Simulation summary

BeZn3S4 (P3m1), +2% biaxial strain in the (11-20) plane by PET-OMat-S (machine-learned potential) -> energy relative to the unstrained cell 6.745 meV/atom, mean in-plane stress, positive in tension 2.813 GPa
GeSi₁₁ (#25) by PBE0@PBE -> theoretical smallest direct gap 1.879 eV
Ti₄Fe₂CN (#164) by PBE -> density of states within about 0.2 eV of the Fermi level 0.604 states/eV per atom, spin polarisation near the Fermi level -6.46 %, largest spin moment on one atom 1.088 μB
Gd₃Ge₂Si₃ (#190) by PBE+U -> theoretical gap between filled and empty bands at the mesh's k-points, which can be wider than the band gap (0 if under 0.1 eV) 0.00 eV
rock-salt PbTe (Fm-3m) by GW (G0W0@LDA) -> theoretical band gap 1.0 eV; vs expt.: band gap 0.19 eV (rock salt, 4 K, earlier experiment)
GeSiO₄ (#65) by revPBE+D3(BJ) -> theoretical band gap 3.1 eV
ZrSeTe, sheet, +3% biaxial strain in its plane by SevenNet-0 (machine-learned potential) -> energy relative to the unstrained cell 9.384 meV/atom, mean in-plane stress, positive in tension 1.060 N/m
LiCl (#139) by GW (G0W0@PBE) -> theoretical smallest direct gap 8.594 eV; vs expt.: LiCl (NaCl structure, Fm-3m): band gap 9.4 eV
TiIrO₃ (#161) by LDA -> density 9.300 g/cm³, mean distance to the nearest neighbour 1.968 Å, lattice constant a 4.822 Å, lattice constant c 15.33 Å, mean distance from the Ir site to its 6 nearest neighbours 2.072 Å
In₂Ga₃N₂As₃ (#44), -1% uniaxial strain along [100] by r²SCAN+D3(BJ) -> volume 19 Å³/atom
gamma-Ge₃N₄ by LDA -> formation energy -0.3 eV/atom; vs expt.: Ge3N4 (phase not stated): formation enthalpy -61.9 kJ/mol (298 K)
face-centered cubic Ru by PBE -> density of states within about 0.2 eV of the Fermi level 1.130 states/eV per atom, mean Fermi velocity 6.588 10⁵ m/s, shear modulus (Hill average) 182.3 GPa, Young's modulus (Hill average) 457.4 GPa, elastic constant C11 467.9 GPa, elastic constant C12 232.0 GPa; vs expt.: Ru (hcp, P63/mmc): shear modulus 173 GPa, Young's modulus 432 GPa
Na₂ScBiSb (#129), at 2 GPa by PBEsol -> volume 28 Å³/atom
ScAlN₂ (#166) by PBEsol -> bulk modulus 233 GPa
Sc₂YInO₆ (#146) by HSE03 -> theoretical band gap 5.0 eV
InSc₃N₄ (#25), +2% biaxial strain in the (001) plane by MACE-MPA-0+D3(BJ) (machine-learned potential) -> volume 14 Å³/atom
Mn3NiAs2O9 (C2) by PBE+U -> volume 13 Å³/atom
MoVSe₄ (#187) by vdW-DF-cx -> net magnetic moment 0.1 μB/atom
NiGaZn2 (P4/mmm), +1% biaxial strain in the (001) plane by PBEsol -> density of states within about 0.2 eV of the Fermi level 0.390 states/eV per atom
LiSbS₂ (#166), on the lattice of LiSbSe2 by HSE06@PBE -> theoretical smallest direct gap 1.644 eV
InBAsSb (#160) by PET-OMat-S (machine-learned potential) -> volume 22 Å³/atom
Pb2SSe, sheet by PBE -> lowest optical phonon at the zone centre (negative if imaginary) 30.05 cm⁻¹
AlSbO₄ (#152), at 3 GPa by PW91 -> theoretical smallest direct gap 2.653 eV
RuIrSi₄ (#166), +1% biaxial strain in the (0001) plane by PBE -> density of states within about 0.2 eV of the Fermi level 0.536 states/eV per atom, energy relative to the unstrained cell 1.062 meV/atom, mean in-plane stress, positive in tension 0.856 GPa
InGa2N3 (C2221) by PBEsol -> formation energy -0.4 eV/atom
GaAl (#166) by PBEsol -> density of states within about 0.2 eV of the Fermi level 0.402 states/eV per atom, mean Fermi velocity 14.31 10⁵ m/s, energy relative to the Cm structure -2.39 meV/atom
Fe₇Co (#12) by EAM (force field) -> lowest optical phonon at the zone centre (negative if imaginary) 81.16 cm⁻¹
Rb2Mg2SbBi (P4mm), -1% uniaxial strain along [001] by GW (G0W0@PBE) -> theoretical band gap 1.0 eV
PdMn₂O₄ (#55) by PBE+U -> lattice constant a 5.348 Å, lattice constant b 9.543 Å, lattice constant c 3.077 Å
Sn₂SSe₃ (#164), P-3m1 order with 25% unlike pairs by PET-MAD-S 1.6+D3(BJ) (machine-learned potential) -> volume 25 Å³/atom
CdZn₂O₃ (#8), +1.5% shear strain between [100] and [010] by r2SCAN -> theoretical band gap 0.7 eV
GaAl₃As₄ (#25) by r2SCAN -> density of states within about 0.2 eV of the Fermi level 0.176 states/eV per atom